DFT results

[PET-OMat-S (machine-learned potential)] SnSi4C5 in R3m, No. 160, -1.6% uniaxial strain along [1-100]: volume per atom = 11 Å³ per atom
[PET-OMAD-S (machine-learned potential)] W3Ag in Pm-3m, No. 221: volume per atom = 16 Å³ per atom
[r²SCAN] HfNbN2 in P-3m1, No. 164: volume per atom = 11 Å³ per atom
[r2SCAN+rVV10] B2 HfPt: volume per atom = 18 Å³ per atom; vs experiment: volume 16.85 Å³/atom (diffraction)
[rev-vdW-DF2] Ge2ScSbTe5 in R3m, No. 160: volume per atom = 30 Å³ per atom
[PBE] CsCl-type RuSi: volume per atom = 13 Å³ per atom
[PBEsol] Pb6O in P-31c, -2% biaxial strain in the (0001) plane: volume per atom = 26 Å³ per atom
[r²SCAN] Nb4CN3 in Cmmm: volume per atom = 11 Å³ per atom
[PBE] VW3 in Cmmm, No. 65: volume per atom = 15 Å³ per atom
[PBE+D4] CsCl-type CsAu: volume per atom = 40 Å³ per atom; vs experiment: volume 38.60 Å³/atom (293 K, diffraction)
[PBE+D2] CsCl-type FeAl, at 7.5 GPa: volume per atom = 11 Å³ per atom; vs experiment: FeAl (Pm-3m) at ambient pressure: volume 12.32 Å³/atom (diffraction)
[PBE] FeB-type HfSi in Pnma, No. 62, -3% biaxial strain in the (001) plane: volume per atom = 16 Å³ per atom; vs experiment: unstrained HfSi (Pnma): volume 16.97 Å³/atom (diffraction)
[PBEsol] Cu3O2Se in P-6m2, No. 187: volume per atom = 13 Å³ per atom
[PBE] HfZrSn2O8 in Pmmm, No. 47: volume per atom = 13 Å³ per atom
[PBEsol] Pt2Ir2GeSi3 in Pm, No. 6: volume per atom = 15 Å³ per atom
[PBEsol] In4AlP5 in Cm: volume per atom = 24 Å³ per atom
[MACE-MPA-0 (machine-learned potential)] V2Al in P42/mnm, No. 136: volume per atom = 14 Å³ per atom
[PET-OMat-S (machine-learned potential)] NbMnSi in P-62m, No. 189: volume per atom = 14 Å³ per atom; vs experiment: volume 14.07 Å³/atom (diffraction)
[MACE-MPA-0+D3(BJ) (machine-learned potential)] Mg2TiGeO6 in R3: volume per atom = 10 Å³ per atom
[PBE] cubic perovskite CaSnO3: volume per atom = 13 Å³ per atom; vs experiment: volume 12.28 Å³/atom (diffraction)
[PBE] double perovskite Ba2MgWO6 in Fm-3m, -4.5% uniaxial strain along [001]: volume per atom = 13 Å³ per atom; vs experiment: unstrained Ba2MgWO6 (Fm-3m): volume 13.32 Å³/atom (diffraction)
[PBE+D3(BJ)] B4N3P in R-3m, No. 166: volume per atom = 11 Å³ per atom
[PET-OMat-S (machine-learned potential)] FePt2Ni9 in P4/mmm, No. 123, +2% uniaxial strain along [001]: volume per atom = 12 Å³ per atom
[PET-MAD-S 1.6+D3(BJ) (machine-learned potential)] CdZnSeTe in Pm, No. 6, -2% biaxial strain in the (001) plane: volume per atom = 27 Å³ per atom
[PBE] Mo3Ni2C in P4132: volume per atom = 12 Å³ per atom
[MACE-MPA-0 (machine-learned potential)] AuSb4 in Ccce, No. 68: volume per atom = 27 Å³ per atom
[PBEsol+D3(BJ)] In2SeS in P-3m1, No. 164, -0.5% biaxial strain in the (0001) plane: volume per atom = 26 Å³ per atom
[PET-MAD-S 1.6 (machine-learned potential)] Li4CuAsF3 in P6/mmm: volume per atom = 13 Å³ per atom
[MACE-MPA-0 (machine-learned potential)] BaCaIrO4 in I4mm: volume per atom = 14 Å³ per atom
[PBE] MoCu in R-3m: volume per atom = 14 Å³ per atom
[PBE] KLiNb2O6 in R3: volume per atom = 13 Å³ per atom
[r2SCAN+D3(BJ)] SrPbF4 in P4/nmm, No. 129: volume per atom = 16 Å³ per atom